Simulation summary

Q: What does a fit to the RPA's screening (on r2SCAN's bands) give for Bi1 Cd1 O3 (R3, #146)?
A: The inverse range of the screening is 1.36 Å⁻¹.

Task: estimate the r2SCAN+rVV10 result for Hf1 N6 Ti5 (C2/m, #12).
Answer: bulk modulus 292 GPa

Task: estimate the r2SCAN+rVV10 result for the (213) facet of Pb1 Se2 (I4/mcm, #140).
Answer: work function 5.0 eV

Task: estimate the DD-r2SCANH with spin-orbit coupling result for Ba1 O3 Si1 (P2₁/c, #14).
Answer: calculated band gap 8.3 eV

Task: estimate the HSE06 result for O6 Sr4 Zr1 (R3̄c, #167).
Answer: calculated band gap 5.2 eV

Q: What does r2SCAN give for the point defect Fᵢ in Ge2 Ni5 (P6₃cm, #185) (remark: with the framework broken)?
A: The binding energy of one added F atom is 0.49 eV.

Task: estimate the HSE06 result for Ag1 Al5 Se8 (P4̄2m, #111).
Answer: calculated least direct gap 2.58 eV

Q: What does r2SCAN+rVV10 give for Hg2SnSiP4 (I-4)?
A: The formation energy is -0.1 eV per atom.

Task: estimate the r2SCAN result for Ag1 B1 O4 Zn2 (P2₁/c, #14).
Answer: bulk modulus 89 GPa

Task: estimate the r2SCAN result for Ir1 O6 Y2 (P2₁2₁2₁, #19).
Answer: shear modulus 38 GPa and Young's modulus 99 GPa

Q: What does r2SCAN give for Ge1 Rb2 Te4 Zn1 (I4̄2m, #121)?
A: The shear modulus is 11 GPa and the Young's modulus is 28 GPa.

Q: What does r2SCAN give for the (100) surface of GaMo4Se4S4 (F-43m)?
A: The ionization energy is 5.3 eV.

Q: What does r2SCAN give for interstitial Si in ZrTa2C (Cmmm) (remark: with one C atom pushed out of its site)?
A: The volume that one added Si atom takes up is 18.2 Å³.

Task: estimate the r2SCAN result for Sc4V23CuGe24 (C2).
Answer: bulk modulus 136 GPa

Task: estimate the a fit to the RPA's screening (on r2SCAN's bands) result for delafossite AgInO₂.
Answer: inverse range of the screening 1.37 Å⁻¹

Task: estimate the r2SCAN+rVV10 result for the (001) surface of Ta2Mo (I4/mmm).
Answer: work function 4.1 eV

Task: estimate the HSE06 result for Ag2 O7 W2 (P1̄, #2).
Answer: calculated least direct gap 2.94 eV and calculated band gap with spin-orbit coupling 2.83 eV

Task: estimate the r2SCAN result for Cs1 Gd1 Mg1 S3 (Cmcm, #63).
Answer: density 3.89 g/cm³, energy above competing phases 23 meV/atom and cohesive energy 4.49 eV/atom

Q: What does HSEsol give for Cd15 Se32 Sr1 Zn16 (I4̄m2, #119)?
A: The density is 5.48 g/cm³ and the energy above competing phases is 33 meV/atom.

Q: What does the study of a defect (r2SCAN, against HSE06's band edges) give for the point defect Ti_P in Cu2 P7 (C2/m, #12)?
A: The defect's formation energy in mid-gap, under the growth that favours it is 2.29 eV.

Task: estimate the r2SCAN+rVV10 result for the (111) facet of Ge1 Mn5 Si2 (Amm2, #38).
Answer: surface energy 2.0 J/m²

Task: estimate the r2SCANh result for Ga1 S27 Zn26 (F4̄3m, #216) (remark: the magnetic order is undecided).
Answer: magnetic moment 0.0 μB per atom

Q: What does a Pourbaix diagram (r2SCAN, with tabulated energies of ions and oxides) give for Cd5 Hg1 O6 (C2/m, #12) (pH: 7)?
A: The driving force to decompose in water at pH 7 and 1.23 V is 0.22 eV per atom, the share of its atoms other than O and H that dissolve or leave as gas at pH 7 and 1.23 V is 100 % and the volume of the solids with oxygen that it turns into at pH 7 and 1.23 V, over its own is 0.0.

Task: estimate the r2SCAN result for B1 Ta2 (I4/mcm, #140).
Answer: shear modulus 193 GPa and Young's modulus 465 GPa

Task: estimate the r2SCAN result for the (211) surface of Cr2B (I4/mcm) (no spin).
Answer: surface energy 3.6 J/m²

Q: What does G0W0@r2SCAN, before the exciton give for Ba(C₂H₂O₄)(C₂O₄)·2H₂O (C2/c, #15)?
A: The calculated band gap by G0W0, before the exciton is 7.15 eV.

Q: What does r2SCAN give for Fe2AlB2 (Cmmm)?
A: The volume is 9 Å³ per atom.
In the lab, it shows a volume of 9.28 Å³/atom (diffraction).

Q: What does r2SCAN give for the (101̄7) facet of Hf5 Sn2 (P3̄m1, #164)?
A: The work function is 4.1 eV.

Task: estimate the HSE06 result for CdClF (R-3m).
Answer: calculated least direct gap 4.60 eV

Q: What does HSE06 give for defect chalcopyrite HgIn2Te4 (I-4)?
A: The calculated least direct gap is 1.31 eV, the calculated band gap with spin-orbit coupling is 1.00 eV, the density is 6.16 g/cm³ and the energy above competing phases is -16 meV/atom.
In the lab, it shows a band gap of 0.86 eV (defect chalcopyrite (uncertain), 298 K), a band gap of 0.86 eV (defect chalcopyrite, 298 K, structure assignment uncertain) and a density of 6.3 g/cm³ (defect chalcopyrite, structure assignment marked uncertain).

Task: estimate the r2SCAN+rVV10 result for the (100) surface of Li2CdSiSe4 (I-4) (remark: about 1.0 eV more on a face of like energy; a learned potential puts a cut that couldn't be used 0.10 J/m² lower).
Answer: semilocal electron affinity 3.01 eV and semilocal ionisation energy 5.95 eV

Q: What does r2SCAN+rVV10 give for Ni1 Pd2 Te2 (P6₃/mmc, #194) (remark: the magnetic order is undecided)?
A: The magnetic moment is 0.0 μB per atom.